First-principles data

Task: estimate the GGA-PBEsol result for a (010) slab of NbPt2 [Immm] (7.9 Å thick film).
Answer: mean distance to the nearest neighbour 2.733 Å, distance between the film's outermost nuclei 5.915 Å and shortest distance between two atoms 2.701 Å

Q: What does revTPSS give for a neutral Cu interstitial in AsCaO6Sb [P312] (supercell of 27 atoms)?
A: The calculated widest gap near the Fermi level is 0.700 eV and the calculated gap between filled and empty levels is 0.000 eV.

Q: What does GGA-PBE give for a (11-20) slab of CGe3 [P63mc] (5.5 Å thick film)?
A: The mean distance to the nearest neighbour is 2.109 Å, the distance between the film's outermost nuclei is 4.820 Å and the shortest distance between two atoms is 1.922 Å.

Q: What does HSE give for O5TaV [P21/m]?
A: The calculated band gap is 3.0 eV.

Task: estimate the HSE06@PBE result for the (010) surface of alpha-HGaO2 [Pnma] (6.0 Å film).
Answer: ionization energy 8.8 eV

Task: estimate the r²SCAN result for a neutral Co-on-Ni antisite defect in CoNiPt [P3m1] (27-atom supercell, referenced to the pure elements) (remark: doubtful: it includes the strain energy of another functional's geometry).
Answer: defect formation energy -0.1 eV

Q: What does GGA-PBE give for InNiSbZn [P3m1]?
A: The bulk modulus is 71 GPa.

Q: What does PET-OMat-S (machine-learned potential) give for AgCu3Mg2 [R-3m]?
A: The volume is 16 Å³/atom.

Task: estimate the HSEsol result for a (11-20) slab of As2In3P [P3m1] (6.4 Å thick film).
Answer: calculated band gap 1.0 eV
In experiments on bulk As2In3P (alloy, F-43m), the band gap is 0.7 eV (0 K, transmission edge and photoluminescence).

Q: What does rVV10 give for Mn substituting for Hg (next to 3 S and 1 Te) in Hg3S2Te [P3m1] (1/12 substitution) (remark: doubtful: the moment doesn't fit the electron count, so bands are partly filled on this k-mesh)?
A: The net spin moment of the cell is 4.788 μB and the largest spin moment on one atom is 4.154 μB.

Task: estimate the TPSS result for a neutral Nb-on-Cr antisite defect in C15 Cr2Nb (Cr-rich limit, 24-atom supercell) (remark: doubtful: it includes the strain energy of another functional's geometry).
Answer: defect formation energy 0.9 eV

Q: What does PBE+D3(BJ) give for a sheet of 1T-PtSe2 [P-3m1] (4 layers)?
A: The work function is 4.7 eV.

Q: What does LDA give for a (11-20) slab of AlAsInP [R3m] (8.1 Å thick film)?
A: The mean distance to the nearest neighbour is 2.400 Å, the distance between the film's outermost nuclei is 6.665 Å and the shortest distance between two atoms is 2.315 Å.

Q: What does GGA-PBE give for a (0001) film of Ti (about 12 Å thick, with Ta for the outermost Ti)?
A: The density of states within about 0.2 eV of the Fermi level is 1.064 states/eV per atom.

Q: What does GGA-PBE give for a (10-10) slab of lonsdaleite (carbon) [P63/mmc] (4.4 Å thick hydrogen-passivated film)?
A: The ionization energy is 3.6 eV.

Q: What does LDA give for a neutral H interstitial in CdMgO3Zn [Cm] (36-atom supercell, referenced to the pure elements) (remark: doubtful: it includes the strain energy of another functional's geometry)?
A: The defect formation energy is 0.3 eV.